First-principles data

SnO2 (space group P6222) was studied in RPBE (remark: doubtful), where its hole mass (harmonic mean over directions) equals 6.589 m_e.

Within PBE+U, Eu3CdNb2O9 (space group P-3m1) is found to have a largest spin moment on one atom of 6.740 μB.

fct FePt (biaxially strained by +0.5% in the (001) plane) was studied in MEAM (force field), where its energy relative to the unstrained cell equals 0.407 meV/atom and its mean in-plane stress, positive in tension equals 0.960 GPa.

Bi3AlO6 (space group R3) was studied in GGA-PBE, where its volume equals 15 Å³ per atom.

Within r²SCAN, KZnVF$_{6}$ (space group No. 74) is found to have a largest spin moment on one atom of 1.860 μB.

GaAl$_{2}$P$_{3}$ (space group No. 156) (biaxially strained by -0.5% in the (11$\bar{2}$0) plane) was studied in LDA, where its calculated smallest direct gap equals 1.900 eV.

tetragonal AgNbO$_{3}$ (biaxially strained by +2% in the (001) plane) was studied in TPSS, where its calculated band gap equals 1.0 eV. Experimentally, unstrained AgNbO3 (Pbcm) has a band gap of 2.8 eV (polycrystal, UV-vis absorption).

ordered Zr$_{0.25}$Ti$_{0.75}$O$_{2}$ (space group No. 1) (biaxially strained by -0.5% in the (001) plane) was studied in LDA, where its volume equals 12 Å³ per atom.

Within vdW-DF2, BN (space group No. 187) is found to have a lowest optical phonon at the zone centre (negative if imaginary) of 34.81 cm⁻¹.

TiGe$_{3}$O$_{8}$ (space group No. 12) was studied in GGA-PBE, where its mean distance from the Ge site to its 6 nearest neighbours equals 1.923 Å.

Within revPBE, PdAgCu$_{2}$ (space group No. 123) (in the unit cell of AuAgCu$_{2}$) is found to have a density of states within about 0.2 eV of the Fermi level of 0.303 states/eV per atom.

CuAu-ordered AgInSe2 (space group P-4m2) was studied in MACE-MPA-0+D3(BJ) (machine-learned potential), where its shear modulus (Hill average) equals 8.45 GPa, its Young's modulus (Hill average) equals 23.93 GPa, its elastic constant C11 equals 64.75 GPa, its elastic constant C12 equals 29.72 GPa, its elastic constant C13 equals 44.25 GPa and its elastic constant C33 equals 60.75 GPa.

Within GGA-PBEsol, CoMn (space group No. 221) is found to have a volume of 11 Å³ per atom.

Within r2SCAN+D3(BJ), AlBNP (space group No. 187) is found to have a density of 2.202 g/cm³, a mean distance to the nearest neighbour of 1.819 Å, a lattice constant a of 3.150 Å, a lattice constant c of 7.263 Å and a mean distance from the Al site to its 3 nearest neighbours of 1.819 Å.

Within LDA, LaMn$_{2}$Ge$_{2}$ (space group No. 139) (biaxially strained by -4.5% in the (001) plane) is found to have a density of states within about 0.2 eV of the Fermi level of 0.643 states/eV per atom, a spin polarisation near the Fermi level of 12.84 %, a largest spin moment on one atom of 1.768 μB, an energy relative to the unstrained cell of 41.04 meV/atom and a mean in-plane stress, positive in tension of -8.419 GPa. In experiments on unstrained LaMn2Ge2 (I4/mmm), the ordered moment is 3 μB (for Mn, 2 K, neutron diffraction).

Within GGA-PBEsol, Al$_{2}$NP (space group No. 160) is found to have an elastic constant C44 of 48.49 GPa, a Poisson's ratio (Hill average) of 0.294, a Vickers hardness (empirical estimate) of 8.133 GPa, a longitudinal speed of sound in a polycrystal of 8.199 km/s, a transverse speed of sound in a polycrystal of 4.428 km/s and an elastic Debye temperature of 597.3 K.